Computed values

Within PBEsol, a Cd dopant on a La site (Cd_La) in perovskite LaTiO3 (Pnma) (25% Cd doping) is found to have a density of states within about 0.4 eV of the Fermi energy of 0.435 states/eV per atom.
Within r2SCAN, As substituting for S (next to 3 Ag, 2 Ba and 1 Bi) in Ba2Ag5BiS6 (C2/m) (5.56% As) is found to have a unit cell dimension a of 13.95 Å, a length of lattice vector b of 4.225 Å, a c lattice constant of 11.36 Å, an average of the 6 shortest interatomic distances from the doping site of 2.872 Å and a ΔV/V (per-atom volumes) of 0.499 %.
Within PBEsol, a Lu dopant on a Ta site (Lu_Ta) in TaTe4 (C2/c) (1 out of 6) (remark: doubtful) is found to have a substitution energy E_sub of -1.84 eV.
Within r2SCAN, Mg2Cd2HgSSe4 (Pm) is found to have a mean bond length at the Cd site for 4-fold coordination of 2.634 Å and a mean bond length at the Hg site for 4-fold coordination of 2.651 Å.
Zr substituting for La (site 1 of 2) in La3Ru (Pnma) (8.33% Zr) was studied in HISS, where its density of states within about 0.4 eV of the Fermi energy equals 0.841 states/eV per atom.
antifluorite Li2S (Fm-3m) was studied in MACE-MPA-0 (machine-learned potential), where its volume equals 15.7 A^3/atom. In experiments on it, the volume is 15.62 Å³/atom (diffraction).
Within PBEsol+SOC, GdSeO3Cl(010) (Pnma) (3.5 Å thin film) is found to have a maximum local spin moment of 6.727 μ_B and a maximum absolute local orbital moment of 0.020 μ_B.
S substituting for I in a sheet of CdI2 (1 in 24) was studied in HISS (remark: doubtful), where its E_vac − E_VBM equals 7.37 eV.
Within HISS, In5NP4(11-20) (R3m) (8.1 Å thin film) is found to have an E_vac − E_VBM of 5.99 eV.
Within v2-sregTM, the (110) surface of Au5Cu3 (P4/mmm) (10.0 Å film) is found to have an E_vac − EF of 4.89 eV.
AgCu2 (P-3m1) was studied in SG4, where its density of states within about 0.2 eV of the Fermi energy equals 0.293 states/eV per atom and its Fermi velocity averaged over the Fermi surface equals 11.07 10⁵ m/s.
Within r2SCAN, MgFe6P4 (P-6m2) is found to have a ΔEf of -0.29 eV/atom.